Calculated properties

MgSn4Te5 in C2/m, neutral Te vacancy (site 1 of 3), 30-atom cell by B3PW91 (remark: doubtful) -> computed largest spacing between adjacent energy levels near the Fermi level 0.707 eV, computed occupied-unoccupied gap 0.707 eV
monoclinic wolframite ScNbO<sub>4</sub>, Mn<sub>Sc</sub> center, substituted fraction x = 1/4 by r2SCAN+rVV10 (remark: doubtful) -> computed largest spacing between adjacent energy levels near the Fermi level 1.096 eV [measured: undoped ScNbO4 (monoclinic wolframite-type, P2/c): band gap 4.8 eV (powder, UV-vis diffuse reflectance)]
RaAlO<sub>6</sub>I in P312, #149 by SCAN -> computed largest spacing between adjacent energy levels near the Fermi level 3.241 eV, computed occupied-unoccupied gap 3.241 eV
zirconium tin sulfide ZrSn<sub>2</sub>S<sub>6</sub> in P-31m, #162, N<sub>S</sub> center, substituted fraction x = 1/18 by HSE06+D3(BJ) -> computed largest spacing between adjacent energy levels near the Fermi level 1.362 eV, computed occupied-unoccupied gap 0.000 eV